DFT results

Calculations on a 2D slab of PdSeO₃ (palladium(II) selenite) with HISS yield a calculated maximum bandgap in the neighbourhood of the Fermi energy of 3.370 eV and a calculated energy separation between the highest filled and lowest empty states of 3.370 eV.

Calculations on Li substituting for Si in α-quartz SiO2 [P3221] (16.7% Li) with PBE0 (remark: doubtful: the cells may differ in a second way, such as a distortion that only some of them made, so their differences needn't come from the stated change) yield a calculated maximum bandgap in the neighbourhood of the Fermi energy of 3.754 eV. As measured, undoped SiO2 (quartz, P3121) has a band gap of 9.0 eV (approximate).

Calculations on α-rubidium azide with DD-RSH-CAM yield a calculated maximum bandgap in the neighbourhood of the Fermi energy of 7.804 eV and a calculated energy separation between the highest filled and lowest empty states of 7.804 eV.

Calculations on a neutral H interstitial in BaSrSe2O6 [R-3] (30-atom cell) with HSE06 yield a calculated maximum bandgap in the neighbourhood of the Fermi energy of 2.100 eV, a calculated energy separation between the highest filled and lowest empty states of 2.100 eV and a total spin magnetic moment of the cell of 1 μ_B.

Calculations on a neutral Al-on-Sb antisite defect (Al_Sb) (next to 4 Al) in monoclinic Ga₂Al₄P₃Sb₃ [Pm] (48-atom cell) with HSE06 yield a calculated maximum bandgap in the neighbourhood of the Fermi energy of 0.258 eV and a calculated energy separation between the highest filled and lowest empty states of 0.000 eV.

With HSE06, we obtain for Sb replacing Mg (Sb_Mg) in orthorhombic Mg₂CdS₂Se [Cmc2₁] (1 in 12) a calculated maximum bandgap in the neighbourhood of the Fermi energy of 1.185 eV, a calculated energy separation between the highest filled and lowest empty states of 1.185 eV, a total spin magnetic moment of the cell of 1 μ_B and a largest atomic spin magnetic moment of 0.346 μ_B.

With HSE06, we obtain for Cd replacing Sr (Cd_Sr) in tetragonal Sr₂SnO₄ (distrontium stannate) [P4₂/ncm] (1 in 8) a calculated maximum bandgap in the neighbourhood of the Fermi energy of 3.934 eV and a calculated energy separation between the highest filled and lowest empty states of 3.934 eV. When undoped Sr2SnO4 (Cmce) is measured, the optical gap is 4.6 eV (roughly, at an unstated temperature, by optical absorption).

With HSE06, we obtain for wurtzite-derived Zn₃WN₄ a calculated maximum bandgap in the neighbourhood of the Fermi energy of 3.830 eV and a calculated energy separation between the highest filled and lowest empty states of 3.830 eV. In the lab, it shows a band gap of 4.0 eV (powder, diffuse reflectance).

Calculations on tetragonal Al₆As₅Sb [P4̄m2] with RS-DDH yield a calculated maximum bandgap in the neighbourhood of the Fermi energy of 1.727 eV and a calculated energy separation between the highest filled and lowest empty states of 1.727 eV.

With AM05, we obtain for As replacing Se (As_Se) in tetragonal AuGaSe₂ [P4₂/m] (1 in 16) a calculated maximum bandgap in the neighbourhood of the Fermi energy of 1.764 eV and a calculated energy separation between the highest filled and lowest empty states of 0.415 eV.

Calculations on Se replacing O (Se_O) (site 3 of 3) in orthorhombic KLaTi₂O₆ [Amm2] (1 in 24) with r2SCAN yield a calculated maximum bandgap in the neighbourhood of the Fermi energy of 2.309 eV and a calculated energy separation between the highest filled and lowest empty states of 2.309 eV.

Calculations on Au replacing Ag (Au_Ag) (4-fold site) in tetragonal Ag₆SiSO₈ [I4₁/amd] (1 in 12) with M06-SX yield a calculated maximum bandgap in the neighbourhood of the Fermi energy of 1.069 eV and a calculated energy separation between the highest filled and lowest empty states of 1.041 eV.

Calculations on a neutral Ga-on-In antisite defect (Ga_In) (site 5 of 5) in trigonal In₅Ga₃Te₂Se₆ [P3m1] (48-atom cell) with DD-r²SCANH yield a calculated maximum bandgap in the neighbourhood of the Fermi energy of 0.976 eV and a calculated energy separation between the highest filled and lowest empty states of 0.976 eV.

Calculations on a neutral I vacancy (5-fold site) in Rb2PdI6 [I4/m] (36-atom cell) with HSE03 (remark: doubtful) yield a calculated maximum bandgap in the neighbourhood of the Fermi energy of 0.598 eV and a calculated energy separation between the highest filled and lowest empty states of 0.598 eV.

With HSE12, we obtain for Al substituting for Ga (next to 4 As) in In2GaAs2Sb [Pmm2] (1 in 4) a calculated maximum bandgap in the neighbourhood of the Fermi energy of 0.584 eV and a calculated energy separation between the highest filled and lowest empty states of 0.584 eV.

Calculations on a sheet of WReS4 with LDA yield a calculated maximum bandgap in the neighbourhood of the Fermi energy of 0.646 eV and a calculated energy separation between the highest filled and lowest empty states of 0.066 eV.

With r²SCAN+rVV10, we obtain for Cl replacing Se (Cl_Se) (6-fold site) in orthorhombic SrCaMnSe₃ [Cmcm] (1 in 18) (remark: not the ground state) a calculated maximum bandgap in the neighbourhood of the Fermi energy of 1.335 eV and a calculated energy separation between the highest filled and lowest empty states of 0.000 eV.

Calculations on triclinic Sb₂S₃ (diantimony trisulfide) [P1̄] with HISS yield a calculated maximum bandgap in the neighbourhood of the Fermi energy of 2.947 eV and a calculated energy separation between the highest filled and lowest empty states of 2.947 eV. In experiments on Sb2S3 (Pnma), the band gap is 1.62 eV.

Calculations on monoclinic WMoSTe₃ [Cm] with rVV10 (remark: doubtful: it relaxed to a cell whose proportions differ from the given one's by over 8%) yield a calculated maximum bandgap in the neighbourhood of the Fermi energy of 0.290 eV and a calculated energy separation between the highest filled and lowest empty states of 0.290 eV.

With MS1, we obtain for a neutral missing Sr atom (v_Sr) (site 1 of 2) in tetragonal Sr₈AuP₅ [I4̄] (28-atom cell) a calculated maximum bandgap in the neighbourhood of the Fermi energy of 0.730 eV and a calculated energy separation between the highest filled and lowest empty states of 0.142 eV.

Calculations on triclinic Pb₃CdSSe₃ [P1] with DD-RSH-CAM yield a calculated maximum bandgap in the neighbourhood of the Fermi energy of 1.215 eV and a calculated energy separation between the highest filled and lowest empty states of 1.215 eV.

With evGW0@r²SCAN, we obtain for Li3NbO4 [I-43m] a calculated maximum bandgap in the neighbourhood of the Fermi energy of 6.510 eV and a calculated energy separation between the highest filled and lowest empty states of 6.510 eV.

With HSE06, we obtain for As replacing S (As_S) (5-fold site) in monoclinic Ba₂SiO₂S₂ [P2₁/m] (1 in 8) a calculated maximum bandgap in the neighbourhood of the Fermi energy of 2.105 eV, a calculated energy separation between the highest filled and lowest empty states of 1.315 eV, a total spin magnetic moment of the cell of 1 μ_B and a largest atomic spin magnetic moment of 0.370 μ_B.

Calculations on Ag substituting for Sr in Sr2ZrTiO6 [C2/m] (1 in 6) with HSE06 yield a calculated maximum bandgap in the neighbourhood of the Fermi energy of 2.259 eV, a calculated energy separation between the highest filled and lowest empty states of 1.596 eV, a total spin magnetic moment of the cell of 1 μ_B and a largest atomic spin magnetic moment of 0.386 μ_B.